Calculated properties

Compound	Symmetry	System	Functional	Result	measured
ordered Mg0.6Zn0.4O	I4/mmm	+3.6% shear strain between [001] and [100]	DFT (LDA)	energy relative to the unstrained cell 4.683 meV/atom; shear stress 4.519 GPa	-
NiAgIn4	P4/mmm	at 1.5 GPa	hybrid DFT (HSE06)	theoretical band gap 0.00 eV	-
RhIr2	I4/mmm	on the lattice of RhCu2	DFT (r2SCAN)	mean distance to the nearest neighbour 2.570 Å; mean distance from the Ir site to its 12 nearest neighbours 2.594 Å	-
GaAl2N3	Imm2	+1.5% uniaxial strain along [001]	hybrid DFT (HSE06)	theoretical band gap 4.46 eV	GaAl2N3 (alloy, P63mc): band gap 4.87 eV (film, optical transmittance and reflectance)